DFT results

Cu₂BaSe₂ [I4/mmm]; GGA-PBE; a-axis length 4.085 Å; unit-cell edge length c 13.22 Å [measured: a = 4.04 Å]
InNa [Pm-3m]; GGA-PBE; mean atomic volume 27.3 Å^3/atom [measured: InNa (Fd-3m): volume 24.63 Å³/atom (diffraction)]
NbTiO₄(100) [I-4m2], 3.9 Å film; WC; near-Fermi-level density of states (DOS, window half-width ≈ 0.2 eV) 0.415 states/eV per atom; largest on-site spin moment 0.000 μ_B
WSeTe [P-6m2], neutral antisite Se on the W sublattice (next to 6 Se), 24-atom cell, from the pure elements; PET-OMat-S+D3(BJ) (machine-learned potential); defect formation enthalpy ΔHf 3.57 eV
ordered In₀.₄Ga₀.₆As(11-20) [R3m], 6.2 Å film; optB88-vdW; conduction band minimum below the vacuum level 4.63 eV
nickel monoaluminide (NiAl) [Cmmm], Pd-for-Ni substitution, under -2% of biaxial strain in the (110) plane, 12.5% Pd; GGA-PBE; a-axis length 4.010 Å; lattice parameter b 4.208 Å; unit-cell edge length c 2.836 Å; mean distance between the dopant and its 8 nearest neighbours 2.557 Å; relative variation of the volume per atom 1.706 %
MgSr(110) [Pm-3m], 11.8 Å film; PET-OMAD-S (machine-learned potential); specific surface energy 0.39 J m-2
ordered Hf₀.₇₅Ti₀.₂₅O₂ [I-42m], neutral Hf monovacancy (4-fold site), 24-atom cell, from the pure elements; optB88-vdW; defect formation enthalpy ΔHf 16.96 eV
tungsten(IV) sulfide (WS₂), neutral W monovacancy in a sheet, 36-atom cell; GGA-PBEsol; calculated largest Eg near the Fermi energy 0.872 eV; calculated energy gap between occupied and unoccupied states 0.200 eV
SnIn₂Ag₃ [P4/mmm], Hg-for-In substitution, 1 in 8; r²SCAN (remark: doubtful); substitution energy E_sub 0.07 eV
WMoTe4 [Cm], sheet, 2 layers; rVV10 (remark: doubtful); conduction band minimum below the vacuum level 3.93 eV
ordered HfTe₁.₅Se₀.₅ [P3m1]; GGA-PBE; near-Fermi-level density of states (DOS, window half-width ≈ 0.4 eV) 0.243 states/eV per atom
SnSi7Ge7C [R3m]; MACE-MPA-0 (machine-learned potential); isotropic shear modulus μ (Hill approximation) 31.87 GPa; E_VRH 82.15 GPa; highest Γ-point phonon frequency of the simulation cell 436.6 cm-1; formation energy referenced to the I-4m2 phases of SnSi₇Ge₈ and SnSi₇C₈ 108.6 meV per atom; Hill-averaged Poisson ratio 0.289; Vickers hardness (empirical model) 4.812 GPa
Ba2TiO4 [I4/mmm], (001) surface, 13.5 Å film; PET-OMat-S (machine-learned potential); specific surface energy 0.32 J m-2
gold (Au) [I4/mmm], neutral vacancy, under +1.6% of biaxial strain in the (001) plane, 27-atom cell; revPBE+D3(BJ); near-Fermi-level density of states (DOS, window half-width ≈ 0.4 eV) 0.254 states/eV per atom
Nb2CN [P-3m1]; GGA-PBEsol; E_form -0.98 eV atom⁻¹
spinel Ti₂LiO₄; GGA-PBEsol; E_form -2.97 eV atom⁻¹
AlGa₂In₅Sb₈ [Amm2]; r²SCAN+D3(BJ)-ATM; calculated largest Eg near the Fermi energy 0.228 eV; calculated energy gap between occupied and unoccupied states 0.228 eV
NiIr₂Si₆ [Immm]; DFT-LDA; E_form -0.54 eV atom⁻¹
MnP-type nickel monosilicide(100), 7.7 Å film; GGA-PBEsol; average nearest-neighbor distance 2.263 Å; extent of the slab's atomic coordinates along the surface normal 6.727 Å; shortest interatomic distance 2.228 Å
SnZnTi₂(110) [Pmmm], 11.8 Å film; GGA-PBEsol; workfunction 4.27 eV
CsCl-type CoBe(110), 7.3 Å film; rSCAN (remark: doubtful); workfunction 4.95 eV
rock-salt SnP [Fm-3m], neutral P vacancy, 32-atom cell, P-rich; PET-MAD-S 1.6 (machine-learned potential); defect formation enthalpy ΔHf 1.07 eV
PbZrBa₂O₆ [Fm-3m], La-for-Ba substitution, 1 in 8; GGA-PBEsol; substitution energy E_sub 0.03 eV